Calculated properties

crystal; space group; case; functional; remark; result; experimental value
TaMoCo2; Cmmm; shear strain of +2.4% between the [001] and [100] directions; DFT-PBEsol; -; "mean nearest-neighbour distance 2.607 angstrom; shortest Ta nearest-neighbour distance 2.607 angstrom; maximum first-shell bond length around tantalum 2.693 angstrom"; -
Ruddlesden-Popper Sr2SnO4; I4/mmm; ε_biax = -1.6% in the (110) plane; mBJ; doubtful; reciprocal of the direction-averaged inverse hole effective mass 1.764 m_e; -
zinc-blende GaAs; F-43m; on the lattice of AlAs; HSE06@PBE; -; calculated minimum vertical band gap 1.188 eV; unstrained GaAs (zincblende, F-43m): band gap 1.4 eV
V2S5; I4/mmm; at a pressure of 1.5 GPa; DFT-PBE; -; "a 6.127 angstrom; c lattice constant 10.68 angstrom; mass per unit volume 2.171 g/cm³; mean nearest-neighbour distance 2.190 angstrom; S-site bond length averaged over the 2 nearest neighbours 2.212 angstrom"; V2S5 (phase not stated) at ambient pressure: density 3 g/cm³ (288 to 298 K)
Zr3Si3N8; P-6; on the lattice of Ge3Si3N8; DFT-PBEsol; -; reciprocal of the direction-averaged inverse hole effective mass 0.692 m_e; -
Pb2HfSnO6; P4/mmm; -; DFT (r2SCAN); -; volume 13.8 Å^3/atom; -
Sn4GeSe10; P-3m1; +2.4% uniaxial strain along [1-100]; MACE-MPA-0+D3(BJ) (machine-learned potential); -; "energy relative to the unstrained structure 3.268 meV atom⁻¹; σ (uniaxial, tension positive) 1.739 GPa"; -
ordered Ge0.375Si0.625; P3m1; -3% biaxial strain in (0001), no Poisson relaxation; hybrid DFT (HSE06); -; calculated minimum vertical band gap 1.475 eV; -
Al3P2As; Imm2; -1% strain applied along the [001] axis; HSE06@PBE; -; calculated minimum vertical band gap 2.279 eV; -
CuAu-ordered Ga0.5Al0.5N; -; -3% strain applied along the [001] axis; DFT-PBE; -; "minimum optical phonon frequency ω_min at the Γ point (imaginary modes negative) 257.0 cm^-1; one-third of the trace of the high-frequency dielectric tensor 5.212; direction-averaged n(0) 2.283; linear birefringence (e-ray index minus o-ray index) -0.011"; Ga0.5Al0.5N (alloy, P63mc): electronic permittivity 4.4 (film, in the basal plane, infrared ellipsometry)
Li2WO4; Fd-3m; ε_biax = +2.4% in the (001) plane; DFT-PBEsol; -; "energy relative to the unstrained structure 3.087 meV atom⁻¹; ⟨σ_∥⟩ (tension positive) 2.098 GPa"; -
HfZrSi2O8; I-4m2; +3% biaxial strain in the (001) plane; MACE-MPA-0 (machine-learned potential); -; minimum optical phonon frequency ω_min at the Γ point (imaginary modes negative) 155.9 cm^-1; -
ordered Hf0.25Zr0.75N; Cmmm; -; DFT (LDA); -; density of electronic states g(E) within roughly 0.2 eV on either side of the Fermi level 0.342 states/eV per atom; -
CdIn2Se4; I-42m; ε_biax = +2.4% in the (001) plane; PBEsol+D3(BJ); -; "energy relative to the unstrained structure 5.046 meV atom⁻¹; ⟨σ_∥⟩ (tension positive) 1.223 GPa"; -
Na2AlBC2; P-6m2; -; DFT-PBEsol; doubtful; "mean nearest-neighbour distance 2.125 angstrom; a 3.159 angstrom; Al-site bond length averaged over the 3 nearest neighbours 1.824 angstrom"; -
chalcostibite CuSbS2; -; +1.6% biaxial strain in (001), no Poisson relaxation; DFT-PBE; -; "mean nearest-neighbour distance 2.366 angstrom; shortest S nearest-neighbour distance 2.316 angstrom; maximum first-shell bond length around sulfur 2.634 angstrom"; -
Be; P63/mmc; -; DFT-PBE; -; volume 7.9 Å^3/atom; volume 8.11 Å³/atom (diffraction)
Cu3In2ScO6; C2/m; -; DFT-PBEsol; -; calculated minimum vertical band gap 1.424 eV; -
beta-Si3N4; -; ε_biax = -1% in the (10-10) plane; HSE06@PBE; -; calculated minimum vertical band gap 6.101 eV; unstrained Si3N4 (cubic spinel, Fd-3m): band gap 4.8 eV (powder, soft X-ray absorption and emission spectroscopy)
RhCo3; Cmmm; -0.8% biaxial strain in the (010) plane; DFT-PBE; -; "a 5.099 angstrom; b 7.239 angstrom; c lattice constant 2.565 angstrom; mass per unit volume 9.814 g/cm³; mean nearest-neighbour distance 2.549 angstrom; shortest Co nearest-neighbour distance 2.549 angstrom"; -
ordered W0.5Mo0.5N; P3m1; -; DFT-PBE; -; "density of electronic states g(E) within roughly 0.2 eV on either side of the Fermi level 0.658 states/eV per atom; average Fermi velocity 3.129 10⁵ m/s"; -
PbSn4S5; I4/mmm; ε_biax = -0.75% in the (001) plane; PET-OMAD-S (machine-learned potential); -; volume 23.7 Å^3/atom; -
MoPdGe; P4/nmm; -; DFT-PBEsol; -; volume 15.6 Å^3/atom; -
CoMn; R-3m; -; DFT-PBEsol; -; "mass per unit volume 9.393 g/cm³; mean nearest-neighbour distance 2.415 angstrom; a 2.415 angstrom; c lattice constant 11.96 angstrom; Mn-site bond length averaged over the 12 nearest neighbours 2.424 angstrom"; -